First-principles data

[hybrid DFT (HSE06)] Na2FeC5N6H4O3 in Pnnm, -3% biaxial strain in the (001) plane: computed E_gap = 4.03 eV [lab value: unstrained Na2FeC5N6H4O3 (Pnnm): optical gap = 2.45 eV (single crystal, along a, 100 K, polarized absorption)]
[SevenNet-l3i5 (machine-learned potential)] monoclinic Mg2Cd3ZnO6 in P2/m: lowest zone-center optical phonon frequency (negative if imaginary) = -79.54 cm^-1